Calculated properties

FeCoB in Fmmm, +1.5% shear deformation between [010] and [100] / GGA-PBEsol / net spin moment: 0.91 μB/atom
Y3Sc4N7 in R-3m, R-3m order with 29% unlike pairs / MACE-MPA-0+D3(BJ) (machine-learned potential) / ΔE relative to the R3m configuration: -0.024 meV per atom
Hf2ZrCN2 in C2/m, C2/m ordering / DFT-LDA (remark: doubtful: it includes the strain energy of another functional's geometry) / E_f: -1.84 eV/atom
Al5InN6 in P31m, under biaxial strain of -1.5% in the (0001) plane / HSE / computed Eg: 4.26 eV
HfVS4 in P-6m2 / WC / net spin moment: 0.12 μB/atom
magnesium metagermanate in C2/m, in the MgSiO3 lattice / GGA-PBE / elastic Debye temperature θD: 596.8 K
KBeSb in P63mc / WC (remark: doubtful: it includes the strain energy of another functional's geometry) / E_f: -0.14 eV/atom
HfTiSi2 in Pmc21, -2.4% [100] uniaxial strain / GGA-PBEsol / lattice parameter along the a axis: 3.608 Å / lattice constant b: 5.125 Å / c lattice constant: 6.761 Å / crystallographic density Dx: 7.506 g/cc / average nearest-neighbor distance: 2.504 Å / min. Hf–1NN distance: 2.610 Å
TaNb3As2P2 in Cm / GGA-PBEsol / volume per atom: 16.3 A^3/atom
InAlO3 in R3c / MACE-MPA-0+D3(BJ) (machine-learned potential) / volume per atom: 10.3 A^3/atom
BST 50/50 in P4mm / DFT-LDA / volume per atom: 11.9 A^3/atom
trimolybdenum phosphide in I-42m, under biaxial strain of -0.5% in the (001) plane / PET-OMAD-S (machine-learned potential) / volume per atom: 14.2 A^3/atom; vs expt.: unstrained Mo3P (I-42m): volume 14.46 Å³/atom (173 K, diffraction)
rock-salt manganous oxide in Fm-3m / GGA-PBE (remark: not the ground state) / net spin moment: 2.39 μB/atom
PtTe2, sheet, +2.25% uniaxial strain along a shortest lattice vector, other dimensions held / PBE0@PBE / electron affinity χ: 3.83 eV
FeSi-type OsSi in P213 / PET-OMat-S (machine-learned potential) (remark: without LO-TO splitting) / highest phonon wavenumber at q = 0 (without LO–TO splitting): 468 cm⁻¹
K2TaSbO6 in P4/mmm / GGA-PBE / E_f: -2.09 eV/atom
Ag3Bi2SbS6 in P-3m1 / r²SCAN / CBM effective mass: 0.24 m_e
TaNbSb2O10 in Pm / GGA-PBEsol / CBM effective mass: 0.44 m_e
alpha-lithium metagallate, +2.4% axial strain along [11-20] at fixed cross-section / r²SCAN / hole effective mass (harmonic mean over directions): 1.617 m_e / E_strained − E_unstrained: 4.897 meV per atom / applied uniaxial stress (σ > 0 for tension): 8.067 GPa
W2MoN3 in P-6m2 / PET-MAD-S 1.6 (machine-learned potential) / volume per atom: 10.1 A^3/atom
InGa3PAs3 in Pmm2 / B3LYP / computed Eg: 1.24 eV
alpha-gallium sesquioxide in R-3c, +1% [0001] uniaxial strain / AM05 / hole effective mass (harmonic mean over directions): 1.326 m_e
Cd5Se4Te in Imm2 / GGA-PBEsol / computed smallest valence-to-conduction band gap at the same k-point: 0.290 eV; vs expt.: CdSe0.8Te0.2 (alloy, P63mc): band gap 1.56 eV (film, optical absorption)
BaCuBi in P63/mmc, at 1 GPa / r2SCAN+rVV10 / N(E) within ~0.2 eV of EF: 0.087 states/eV per atom
Ti5V2C2N5 in R3m, -3% biaxial strain in the (0001) plane / PET-OMAD-S (machine-learned potential) / volume per atom: 8.8 A^3/atom
Sr2ZrHfS6 in P-3m1 / GGA-PBE / volume per atom: 25.0 A^3/atom
Zr2N2S in P63/mmc, pressure: 3 GPa / GGA-PBEsol / relative change in volume ΔV/V0: -1.660 %
caesium silver antimony chloride double perovskite in Fm-3m, under biaxial strain of +2% in the (110) plane / r²SCAN / volume per atom: 31.2 A^3/atom; vs expt.: unstrained Cs2AgSbCl6 (Fm-3m): volume 30.32 Å³/atom (213 K, diffraction)
Sn3SSeTe in P3m1 / GGA-PBEsol / VRH shear modulus G: 31.55 GPa / Young's modulus E in the Hill approximation: 79.40 GPa / C11: 96.69 GPa / C12: 29.62 GPa / C13: 41.59 GPa / C33: 75.04 GPa
Ti3VO8 in Cmmm, under biaxial strain of +2.4% in the (100) plane / GGA-PBEsol / computed Eg: 0.00 eV
Au7Ag in Pmmm, +0.75% [001] uniaxial strain / GGA-PBEsol / total DOS at the Fermi energy: 0.297 states/eV per atom
Pt2Co3Ge2Si3 in P3m1 / SevenNet-0 (machine-learned potential) / lowest Γ-point phonon frequency excluding acoustic modes (imaginary reported as negative): 37.32 cm⁻¹